Calculated properties

- ordered BeI<sub>1.25</sub>Br<sub>0.75</sub> [P1], -1% biaxial strain in the (001) plane: PET-MAD-S 1.6+D3(BJ) (machine-learned potential) volume per atom 31.2 A^3/atom
- zinc-blende Si<sub>0.5</sub>Ge<sub>0.5</sub>: GGA-PBEsol volume per atom 21.5 A^3/atom
- rock-salt LiCl, at 6 GPa: LDA volume per atom 13.6 A^3/atom [lab value: LiCl (Fm-3m) at ambient pressure: volume 17.00 Å³/atom (diffraction)]
- GeSb2Te4 [I-4m2], at 2 GPa: GGA-PBEsol volume per atom 29.5 A^3/atom
- CsRbSr2Cl6 [Amm2], +0.5% biaxial strain in the (001) plane: GGA-PBE volume per atom 34.5 A^3/atom
- Li<sub>8</sub>HfO<sub>6</sub> [R-3]: PET-OMat-S+D3(BJ) (machine-learned potential) volume per atom 8.6 A^3/atom
- PdFeZn<sub>2</sub> [P4/mmm]: SevenNet-0 (machine-learned potential) (remark: doubtful: it relaxed to a cell whose proportions differ from the given one's by over 8%) volume per atom 13.8 A^3/atom
- TaGaP [P-62m]: GGA-PBEsol volume per atom 15.3 A^3/atom
- Bi<sub>2</sub>ScLuO<sub>6</sub> [P3m1]: SevenNet-l3i5 (machine-learned potential) volume per atom 13.9 A^3/atom
- TaN [P63/mmc], -0.5% biaxial strain in the (11-20) plane: SevenNet-l3i5 (machine-learned potential) volume per atom 10.7 A^3/atom [lab value: unstrained TaN (P63/mmc): volume 9.89 Å³/atom (diffraction)]
- MnCoSn<sub>2</sub>O<sub>6</sub> [R3], +1.5% biaxial strain in the (0001) plane: GGA-PBE (remark: not the ground state) volume per atom 12.1 A^3/atom
- LiAsO<sub>3</sub> [R-3c], +1.5% biaxial strain in the (0001) plane: GGA-PBEsol volume per atom 11.3 A^3/atom [lab value: unstrained LiAsO3 (R-3): volume 9.48 Å³/atom (diffraction)]
- CuCrS<sub>2</sub> [R3m], +1% biaxial strain in the (0001) plane: PET-OMat-S (machine-learned potential) volume per atom 16.7 A^3/atom [lab value: unstrained CuCrS2 (R3m): volume 16.35 Å³/atom (diffraction)]
- Hf<sub>3</sub>NbO<sub>8</sub> [P-4m2]: GGA-PBE volume per atom 11.1 A^3/atom
- LiCr<sub>2</sub>InF<sub>8</sub> [I422], -2.4% biaxial strain in the (001) plane: GGA-PBE volume per atom 11.7 A^3/atom
- ZnTe [P63mc]: GGA-PBE volume per atom 29.8 A^3/atom [lab value: ZnTe (F-43m): volume 28.22 Å³/atom (diffraction)]